Calculated properties

| compound | space group | system | method | remark | result | lab value |
|---|---|---|---|---|---|---|
| TiNbRu3Ga | Amm2 | -1.5% uniaxial strain along [001] | rev-vdW-DF2 | - | density of states within about 0.2 eV of the Fermi level 0.213 states/eV per atom | - |
| V2Pd5Pt | I4/mmm | - | rev-vdW-DF2 | doubtful: it includes the strain energy of another functional's geometry | energy of mixing from VPt3 and VPd3 in the Pm-3m structure -11.01 meV/atom | - |
| ordered InGa0.5Al0.5O3 | P-6m2 | (0001) biaxial strain, ε = +1.6% | PBE0 | - | computed smallest direct gap 4.402 eV | - |
| Mg3ZnO4 | R-3m | -0.8% uniaxial strain along [1-100] | PET-MAD-S 1.6+D3(BJ) (machine-learned potential) | - | mean lattice thermal conductivity at 300 K 14.02 W/(m K); lattice thermal conductivity across the c axis at 300 K 17.44 W/(m K); lattice thermal conductivity along the c axis at 300 K 7.181 W/(m K); mean lattice thermal conductivity at 300 K with a single isotope of each element 14.77 W/(m K) | - |
| Mo3Rh | Pm-3n | - | HSE06 | - | bulk modulus 290 GPa | - |
| rhombohedral BiAlO3 | R3c | +2.4% biaxial strain in the (11-20) plane, other dimensions held | PBEsol | - | computed smallest direct gap 2.972 eV | - |
| Ba2PdPtH8 | C2/m | - | PET-MAD-S 1.6 (machine-learned potential) | - | volume 14.1 Å³ per atom | - |
| TaCo3 | I4/mmm | - | PBEsol+SOC | - | density of states within about 0.2 eV of the Fermi level 1.115 states/eV per atom; largest spin moment on one atom 0.894 μB; largest orbital moment on one atom, in size 0.054 μB | - |
| MgScPdCu | F-43m | - | LDA (VWN) | - | density of states within about 0.2 eV of the Fermi level 0.667 states/eV per atom; mean Fermi velocity 5.483 10⁵ m/s | - |
| Bi2SbS | R-3m | - | vdW-DF2 | without LO-TO splitting | highest zone-center phonon frequency 141 cm⁻¹ | - |
| GaAl5N6 | P31m | - | PET-OMAD-S (machine-learned potential) | - | bulk modulus 192 GPa | - |
| CoAsO4 | C2/m | -2.4% biaxial strain in the (100) plane | r²SCAN+D3(BJ) | - | energy relative to the unstrained cell 21.20 meV/atom; mean in-plane stress, positive in tension -14.22 GPa | - |
| Sr2ZnO3 | Immm | - | SevenNet-l3i5 (machine-learned potential) | without LO-TO splitting | highest zone-center phonon frequency 504 cm⁻¹ | - |
| CdIn2SnAs4 | I-42m | - | PET-OMAD-S (machine-learned potential) | - | formation energy -0.14 eV per atom | - |
| V2GaC | R3m | - | r2SCAN | - | formation energy -0.60 eV per atom | - |
| AgIn4AlSe8 | P-42m | - | CAM-B3LYP | - | computed smallest direct gap 4.017 eV | - |
| monoclinic HfO2 | P21/c | -1% biaxial strain in the (010) plane | r2SCAN | - | lattice constant a 5.042 Å; lattice constant b 5.199 Å; lattice constant c 5.217 Å; density 10.37 g/cm³; mean distance to the nearest neighbour 2.063 Å; shortest distance from Hf to its first shell of neighbours 2.032 Å | HfO2 (P21/c): a = 5.116, b = 5.172, c = 5.295 Å (on the paper's own axes); unstrained HfO2 (monoclinic, baddeleyite type, P21/c): density 10.108 g/cm³ (298 K, X-ray density) |
| MoPt2 | Immm | - | EAM (force field) | - | volume 15.4 Å³ per atom | volume 15.06 Å³/atom (diffraction) |
| Ag3WO3F3 | R3 | - | r2SCAN | - | elastic constant C13 44.55 GPa; elastic constant C33 52.29 GPa; elastic constant C44 6.48 GPa; Poisson's ratio (Hill average) 0.425; longitudinal speed of sound in a polycrystal 3.137 km/s; transverse speed of sound in a polycrystal 1.133 km/s | - |
| Co2RuSi2 | I4/mmm | +1% biaxial strain in the (001) plane | r2SCAN | - | lowest optical phonon at the zone centre (negative if imaginary) -66.63 cm⁻¹ | - |
| YAl2GaN4 | Pmm2 | - | DD-PBE0 | - | computed band gap 3.28 eV | - |
| Li2MgZnH6 | R3 | - | r²SCANh | - | computed band gap 3.54 eV | - |
| Y2Fe4SnSi3 | Amm2 | - | r2SCAN | - | formation energy -0.46 eV per atom | - |
| In2Al2N3P | Cm | - | LDA | - | volume 14.7 Å³ per atom | - |
| CoAuSn2 | P-3m1 | - | rMS-RPBEl | - | computed band gap 0.00 eV | - |
| La6Zn4AlSn | I4/mmm | - | PBEsol | - | formation energy -0.37 eV per atom | - |
| YScIn2N4 | C2/m | - | PBEsol | - | volume 12.6 Å³ per atom | - |
| CaAg2Ga3 | P6/mmm | - | BEEF-vdW | - | volume 20.6 Å³ per atom | - |
| CsLiMnTe2 | I-4m2 | -1.6% biaxial strain in the (001) plane | r2SCAN | not the ground state | lowest optical phonon at the zone centre (negative if imaginary) 51.98 cm⁻¹ | - |
| zirconium disulfide | C2/m | - | TASK | - | computed band gap 1.74 eV | ZrS2 (C6, P-3m1): band gap 1.68 eV (indirect) |
| ordered Sc0.25In0.5Ga0.25N | C2/m | - | DD-r²SCANH | - | computed band gap 1.93 eV | - |
| NbPd3Zn2 | P4/mmm | - | r²SCAN+D3(BJ) | - | formation energy -0.52 eV per atom | - |